DFT results

According to r²SCAN, ScGa<sub>3</sub>Al<sub>2</sub> [No. 164] has a volume of 16.8 Å³ per atom. At the r²SCAN+rVV10 level, CuIn31P31At [Cm] shows a net moment of 0.00 μB per atom. At the HSE06 level, CaTi2O5 [Pmmn] shows an energy of formation of -3.25 eV per atom. At the r²SCAN level, BaThS<sub>3</sub> [No. 62] shows a bulk modulus of 58 GPa. According to HSE06, SnSe<sub>2</sub> [No. 122] has a calculated band gap of 2.00 eV. Experiment gives SnSe2 (P-3m1) a band gap of 1.0 eV (n-type). At the r²SCAN level, Li<sub>11</sub>Ti<sub>5</sub>O<sub>16</sub> [No. 2] shows a shear modulus of 71 GPa and a Young's modulus of 176 GPa. At the HSE06, as a correction to r²SCAN+rVV10 level, the (001) surface of Ti13W2O32 [C2] shows an ionisation energy by HSE06 of 9.69 eV and an electron affinity by HSE06 at the most stable face of 7.26 eV. At the DD-r²SCANH with spin-orbit coupling level, FeTiTe [F-43m] shows an excess of the least direct gap over the band gap by DD-r2SCANH of 0.49 eV. At the r²SCAN+rVV10 level, the Ba<sub>2</sub>BeSb<sub>2</sub>(1 1 0) surface [No. 72] shows a surface energy of 0.54 J/m². At the HSE06 level, Be<sub>2</sub>TeSe [No. 122] shows a calculated least direct gap of 2.93 eV and a calculated band gap with spin-orbit coupling of 2.72 eV. According to r²SCAN+U, at the ground state's structure, La<sub>3</sub>YO<sub>6</sub> [No. 73] has an estimated depth of Ce³⁺'s 5d level below the conduction band of 0.33 eV. According to r²SCAN, Sc3ZrN4 [Cmmm] has an elongation of the equilibrium shape of 1.02, a flatness of the equilibrium shape of 1, a mean surface energy of the equilibrium shape of 1.45 J/m², a formation energy of a 5 nm particle of -2.008 eV per atom and a sphericity of the equilibrium shape of 0.81. According to HSE06, rock salt SnSe [No. 225] (remark: without spin-orbit coupling) has a calculated band gap of 0.00 eV. Experimentally, SnSe (orthorhombic distorted rock salt) has a band gap of 0.9 eV (300 K, indirect). At the HSE06 level, Sr<sub>2</sub>ZrTiO<sub>6</sub> [No. 14] shows a calculated band gap of 4.25 eV. At the r²SCAN+rVV10 level, the (114) surface of CsSn2Br5 [I4/mcm] shows a surface energy of 0.21 J/m². At the the study of a defect (r²SCAN+rVV10, along one configuration coordinate) level, a phosphorus dopant on a sulfur site in LuSBr [No. 59] (remark: relaxed again to a c axis 14% shorter than its try's) shows a room-temperature width of the acceptor's emission band of 0.43 eV and a defect's Huang-Rhys factor of 30.4. At the G0W0 with spin-orbit coupling level, LiBiSe<sub>2</sub> [No. 164] shows a calculated band gap of 1.06 eV. According to r²SCAN, TlCo2PtO6 [Cmcm] has a volume of 14.2 Å³ per atom. According to r²SCAN, a neutral iron vacancy defect in TaFeOsAl [No. 216] has a change of the net moment by a vacancy of 0.00 μB. According to r²SCAN+rVV10, Ca<sub>3</sub>PbSnAs<sub>2</sub>Se<sub>2</sub> [No. 164] has a volume of 26.6 Å³ per atom. At the r²SCAN level, Ta<sub>6</sub>W<sub>5</sub>Bi<sub>2</sub> [No. 139] shows a volume of 19.1 Å³ per atom. At the HSE06 level, delafossite AgAlO2 [R-3m] shows a calculated least direct gap of 4.15 eV and a calculated band gap with spin-orbit coupling of 2.79 eV. When AgAlO2 (R-3m) is measured, the band gap is 3.2 eV (3-layer polytype, powder, diffuse reflectance). At the r²SCAN level, ZrIrSb [F-43m] shows a density of 10.61 g/cm³, an energy above competing phases of -350 meV/atom and a cohesive energy of 6.21 eV/atom. According to r²SCAN, the (001) surface of Ba2WO5 [Pnma] has a surface energy of 0.48 J/m².